Zn4SSeTe2 (Pmm2), neutral Te-on-Zn antisite (next to 2 Se and 2 Te), supercell size: 32 atoms
functional: HSE06
computed maximum gap around the Fermi energy: 0.673 eV
computed HOMO-LUMO energy gap ΔEHL: 0.673 eV
total spin magnetic moment of the cell: 2 μ_B
largest atomic spin magnetic moment: 0.643 μ_B

Al2O3 (P6_3/mmc)
functional: LDA
computed maximum gap around the Fermi energy: 4.380 eV
computed HOMO-LUMO energy gap ΔEHL: 4.380 eV
observed: Al2O3 (phase not stated): band gap 8.8 eV (direct)

Ag3NO3Se (R3c), Sb substituting for Se, 1 in 4
functional: RS-DDH
computed maximum gap around the Fermi energy: 1.450 eV
computed HOMO-LUMO energy gap ΔEHL: 0.000 eV

In2S3 (Pbam), Br substituting for S (site 2 of 3), 1 in 24
functional: r²SCAN+D3(BJ)
computed maximum gap around the Fermi energy: 1.550 eV
computed HOMO-LUMO energy gap ΔEHL: 0.000 eV
observed: undoped In2S3 (beta, tetragonal, I41/amd): band gap 2.0 eV (single crystal, optical absorption)

ZnY2O4 (C2/m), Lu substitutional on Y (site 2 of 2), 1/8 substitution
functional: r2SCAN
computed maximum gap around the Fermi energy: 3.488 eV
computed HOMO-LUMO energy gap ΔEHL: 3.488 eV

CdCa2AsSb (Cmc2_1), Cu substitutional on Cd, 1/6 substitution
functional: PBEsol
computed maximum gap around the Fermi energy: 0.511 eV
computed HOMO-LUMO energy gap ΔEHL: 0.000 eV

tetragonal spinel GeCu2O4, Zn substitutional on Cu, 1/8 substitution
functional: HSE06
remark: not the ground state
computed maximum gap around the Fermi energy: 3.042 eV
computed HOMO-LUMO energy gap ΔEHL: 3.042 eV
largest atomic spin magnetic moment: 0.766 μ_B

GaAuSe2 (P4_2/m)
functional: TASK
computed maximum gap around the Fermi energy: 3.113 eV
computed HOMO-LUMO energy gap ΔEHL: 3.113 eV

NaFeSe2O8 (C2/m), H substituting for O (site 3 of 3), 1 in 24
functional: DSH
remark: doubtful
computed maximum gap around the Fermi energy: 2.779 eV

MgTiNi2Sb2 (I-42d), Co substituting for Ni, 1 in 8
functional: HSE06
computed maximum gap around the Fermi energy: 0.541 eV
computed HOMO-LUMO energy gap ΔEHL: 0.000 eV
observed: undoped MgTiNi2Sb2 (alloy, F-43m): band gap 0.22 eV (thermal activation of electrical conductivity)

MgBaS2O8 (R-3), neutral vacancy on the Ba sublattice, supercell size: 48 atoms
functional: LDA
computed maximum gap around the Fermi energy: 6.144 eV
computed HOMO-LUMO energy gap ΔEHL: 0.000 eV

Sc5In3N8 (Fmm2), neutral N interstitial, 48-atom cell
functional: r2SCAN
remark: doubtful
computed maximum gap around the Fermi energy: 0.759 eV

Al2GaInP4 (I-4), Cd substitutional on Al (site 2 of 2), 1/10 substitution
functional: r2SCAN
computed maximum gap around the Fermi energy: 1.893 eV
computed HOMO-LUMO energy gap ΔEHL: 0.000 eV

BN (P-6m2)
functional: DSH
computed maximum gap around the Fermi energy: 6.813 eV
computed HOMO-LUMO energy gap ΔEHL: 6.813 eV
observed: optical gap 6.04 eV (deep-UV cryogenic micro-photoluminescence of the exciton)

kesterite-type ZnCu2GeTe4, Hf substitutional on Zn, 1/4 substitution
functional: HSE06
computed maximum gap around the Fermi energy: 0.341 eV
computed HOMO-LUMO energy gap ΔEHL: 0.000 eV

NaKS (Pnma), Se substitutional on S, 1/8 substitution
functional: r²SCAN+rVV10
computed maximum gap around the Fermi energy: 3.164 eV
computed HOMO-LUMO energy gap ΔEHL: 3.164 eV

VFeO4 (Imma), As substitutional on O (next to 1 V), 1/16 substitution
functional: HSE06
computed maximum gap around the Fermi energy: 1.045 eV
computed HOMO-LUMO energy gap ΔEHL: 1.045 eV
total spin magnetic moment of the cell: 3 μ_B
largest atomic spin magnetic moment: 4.228 μ_B
observed: undoped VFeO4 (P-1): optical gap 2.1 eV

rhombohedral BiBaO3 (R-3), Cd substitutional on Bi (site 2 of 2), 1/6 substitution
functional: r2SCAN
computed maximum gap around the Fermi energy: 0.498 eV
computed HOMO-LUMO energy gap ΔEHL: 0.000 eV

Cu2GeS2Te (Imm2), P substitutional on S, 1/10 substitution
functional: r2SCAN
computed maximum gap around the Fermi energy: 0.291 eV
computed HOMO-LUMO energy gap ΔEHL: 0.000 eV

Ga3AlBAs5 (Cm), Si substituting for Ga (site 2 of 3), 1 in 15
functional: HSE06+SOC
remark: doubtful: the cells may be in different spin or electronic states, so their differences needn't come from the stated change
computed maximum gap around the Fermi energy: 0.929 eV

SnSrO3 (Imma)
functional: EV93
computed maximum gap around the Fermi energy: 2.314 eV
computed HOMO-LUMO energy gap ΔEHL: 2.314 eV
observed: SnSrO3 (Pnma): band gap 4.1 eV

Al3In4Sb7 (Imm2), Cd substitutional on In (site 2 of 2), 1/8 substitution
functional: HSE06
remark: doubtful
computed maximum gap around the Fermi energy: 0.810 eV

Zn2SnSe4 (I-42m), neutral Sn vacancy, 35-atom cell
functional: HSE06
computed maximum gap around the Fermi energy: 2.244 eV
computed HOMO-LUMO energy gap ΔEHL: 2.244 eV

Al3In2P3Sb2 (R3m)
functional: HSE06
computed maximum gap around the Fermi energy: 0.318 eV
computed HOMO-LUMO energy gap ΔEHL: 0.318 eV